Simulation summary

vdW-DF-cx predicts that Mo2S3Se (space group Cm) has a calculated bandgap of 0.77 eV. Experiment gives Mo2S3Se (alloy, P63/mmc) an optical gap of 1.79 eV (1 layer, photoluminescence).
GLLB-SC predicts that LiInO2 (space group I41/amd) (-3.6% biaxial strain in the (001) plane) has a calculated bandgap of 3.59 eV. When LiInO2 (I41/amd) is measured, the optical gap is 4.0 eV (from a Tauc plot, at an unstated temperature, by diffuse reflectance, on a powder).
GW (G0W0 from PBEsol) gives ZrGeO4 (space group Cmmm) a calculated bandgap of 3.09 eV.
HSE06 hybrid DFT predicts that cubic BaTiO3 (space group Pm-3m) has a calculated bandgap of 3.23 eV. In the lab, it shows a band gap of 3.41 eV (thermal gap from high-temperature equilibrium conductivity (above 600 C), conductivity minimum vs PO2).
RPBE gives rhombohedral PbMgSSe (space group R3m) (at p = 2 GPa) a calculated bandgap of 1.91 eV.
HSE06@PBE predicts that Al6P5N (space group P31m) (+2.4% biaxial strain in the (0001) plane) has a calculated bandgap of 2.28 eV.
GW (G0W0 from PBE) predicts that hexagonal ordered Cs₀.₅Rb₀.₅MgCl₃ (space group P-6m2) (biaxially strained by -3% in the (0001) plane) has a calculated bandgap of 7.72 eV.
WC gives tetragonal NiAg₂Al₃ (space group P4/mmm) (biaxially strained by -0.75% in the (001) plane) a calculated bandgap of 0.00 eV.
DFT (PBEsol) predicts that monoclinic Ag₃CuNi₂Sn₂ (space group Pm) (+6.75% shear, axes [100] and [010]) has a calculated bandgap of 0.00 eV.
DFT-LDA predicts that orthorhombic AlBP₂ (space group Pmma) has a calculated bandgap of 0.00 eV.
HSE06@PBE predicts that trigonal ordered In₀.₅Al₀.₂₅Ga₀.₂₅N (space group P3m1) has a calculated bandgap of 1.70 eV.
PBE+SOC predicts that Cu5Ni (space group P-6m2) has a calculated bandgap of 0.00 eV.
WC predicts that wurtzite InP (space group P63mc) (-3% biaxial strain in the (11-20) plane, other dimensions held) has a calculated bandgap of 0.92 eV. In the lab, InP (P63mc) shows a band gap of 1.42 eV (nanostructure, 300 K, photoluminescence).
DFT-LDA gives trigonal Ge₃Si₂C (space group P3m1) (biaxially strained by +2% in the (11-20) plane) a calculated bandgap of 0.00 eV.
HSE06@PBE gives rhombohedral ordered Na₀.₅Li₀.₅TaO₃ (space group R3) (-4.5% axial strain in the [11-20] direction) a calculated bandgap of 5.16 eV.
DFT (PBEsol) predicts that tetragonal Lu₆ZnGeC₂ (space group P4/mmm) (fixed Lu₆ZnSnC₂ cell) has a calculated bandgap of 0.00 eV.
HSE06 hybrid DFT predicts that Sn2Ge5Si (space group P3m1) (+1.12% shear strain between [11-20] and [1-100]) (remark: doubtful: the step to a band edge, which was taken from another method's bands, may not hold here) has a calculated bandgap of 0.00 eV.
HSE06@PBE predicts that rhombohedral InB₂P₃ (space group R3) (biaxially strained by -1% in the (11-20) plane) has a calculated bandgap of 1.06 eV.
DFT (PBEsol) predicts that monoclinic Sc₃InAl₂N₆ (space group Cm) has a calculated bandgap of 2.18 eV.
DFT (PBEsol) gives tetragonal ordered Sr₀.₅Ca₀.₅SnO₃ (space group I-42m) a calculated bandgap of 2.42 eV.
r2SCAN meta-GGA gives ferroelectric LiTaO3 (space group R3c) a calculated bandgap of 3.86 eV. As measured, it has a band gap of 4.7 eV.
DFT-LDA predicts that LuCuSn (space group P63mc) has a calculated bandgap of 0.00 eV.
SCAN predicts that WMoN2 (space group Pmm2) (-3.6% uniaxial strain along [001]) has a calculated bandgap of 0.00 eV.
HSEsol gives trigonal La₂Y₂Lu₂O₉ (space group P3m1) (+2.4% axial strain in the [0001] direction) a calculated bandgap of 5.05 eV.